DFT results

Q: What does r²SCAN give for RhCo4Ga5 (P4/mmm) (-0.5% uniaxial strain along [001]) (remark: doubtful)?
A: The V/N is 12.0 Å³/atom.

Q: What does rev-vdW-DF2 give for MoSn4S8Se2 (P3m1)?
A: The V/N is 22.5 Å³/atom.

Task: estimate the r²SCAN result for RhNi2Cu2Al5 (P4mm).
Answer: V/N 12.5 Å³/atom

Task: estimate the SevenNet-0 (machine-learned potential) result for Rh3AgCu2Al2 (Pmmm) (+0.8% strain applied along the [010] axis).
Answer: V/N 13.8 Å³/atom

Q: What does GGA-PBEsol give for Ba3CoTa2O9 (P-3m1)?
A: The V/N is 13.3 Å³/atom.

Q: What does r²SCAN give for NbTe4 (P4/mcc) (+1.5% uniaxial strain along [001])?
A: The V/N is 30.5 Å³/atom.
Measurements on unstrained NbTe4 (P4/mcc) find a volume of 28.88 Å³/atom (diffraction).

Task: estimate the r²SCAN result for NpNi2 (R-3m) (+0.5% strain applied along the [0001] axis).
Answer: V/N 14.6 Å³/atom
As measured, unstrained NpNi2 (Fd-3m) has a volume of 14.90 Å³/atom (diffraction).

Task: estimate the r2SCAN+D3(BJ) result for Ga4Se3S (P6_3mc) (under an applied pressure of 4.5 GPa).
Answer: V/N 21.5 Å³/atom

Task: estimate the HSEsol result for CoAu2Ga2 (P3m1) (remark: doubtful).
Answer: V/N 16.8 Å³/atom

Task: estimate the r2SCAN+D3(BJ) result for rhombohedral Bi2Te3 (+2.4% strain applied along the [0001] axis).
Answer: V/N 35.5 Å³/atom
Experiment gives unstrained Bi2Te3 (R-3m) a volume of 33.87 Å³/atom (diffraction).

Q: What does r²SCAN give for BaMoO4 (I4_1/a) (under an applied pressure of 16 GPa)?
A: The V/N is 14.1 Å³/atom.

Q: What does MACE-MPA-0 (machine-learned potential) give for CeRu2Si2 (I4/mmm)?
A: The V/N is 17.2 Å³/atom.
Experimentally, it has a volume of 17.15 Å³/atom (diffraction).

Q: What does SevenNet-l3i5 (machine-learned potential) give for Ir3Si4 (C2/m)?
A: The V/N is 15.5 Å³/atom.

Q: What does r²SCAN give for Fe5Co2Ni (I4/mmm) (+1% (001) biaxial strain)?
A: The V/N is 11.6 Å³/atom.

Q: What does MACE-MPA-0 (machine-learned potential) give for Y5BSe4 (I4/m)?
A: The V/N is 23.3 Å³/atom.

Task: estimate the GFN1-xTB (tight binding) result for Ge5Si4C (Imm2) (under an applied pressure of 5 GPa).
Answer: V/N 19.6 Å³/atom

Task: estimate the vdW-DF-cx result for Nb3CrAl2C2 (P3m1).
Answer: V/N 13.7 Å³/atom

Q: What does r2SCAN+D3(BJ) give for Be2F3I (Cm) (+1.5% strain applied along the [010] axis)?
A: The V/N is 18.8 Å³/atom.

Task: estimate the r²SCAN result for InGaCuO4 (R3m).
Answer: V/N 11.5 Å³/atom

Task: estimate the r²SCAN result for AuZnAs (P6_3mc).
Answer: V/N 20.5 Å³/atom

Task: estimate the PET-OMat-S (machine-learned potential) result for LiTmS2 (R-3m).
Answer: V/N 19.8 Å³/atom

Q: What does MACE-MPA-0 (machine-learned potential) give for Mg3HfTi2Cu6 (Cmmm)?
A: The V/N is 15.5 Å³/atom.

Q: What does rev-vdW-DF2 give for Ge2AlTaO6 (R3)?
A: The V/N is 14.2 Å³/atom.

Q: What does LDA give for monoclinic BaBiO3 (C2/m) (+3% strain applied along the [001] axis)?
A: The V/N is 16.5 Å³/atom.
In experiments on unstrained BaBiO3 (C2/m), the volume is 16.42 Å³/atom (diffraction).

Q: What does SCAN give for NaAlSiSe4 (I-4)?
A: The V/N is 26.0 Å³/atom.

Task: estimate the GGA-PBEsol result for Co2PtAl4 (R-3m).
Answer: V/N 13.4 Å³/atom

Q: What does GFN1-xTB (tight binding) give for HfTi7O16 (P1)?
A: The V/N is 9.8 Å³/atom.

Q: What does GGA-PBEsol give for Pb3Cu2Zn2P4 (P-3m1)?
A: The V/N is 19.4 Å³/atom.

Q: What does PET-OMAD-S (machine-learned potential) give for SnGe3 (P3m1)?
A: The V/N is 25.6 Å³/atom.

Q: What does HSE give for Ga2Al2B3As7 (R3m) (-1.5% (0001) biaxial strain)?
A: The V/N is 18.3 Å³/atom.

Q: What does HSE give for LiY2RuO6 (C2/m)?
A: The V/N is 11.4 Å³/atom.

Task: estimate the PET-OMat-S (machine-learned potential) result for Al3Ni4 (I4/mmm).
Answer: V/N 12.2 Å³/atom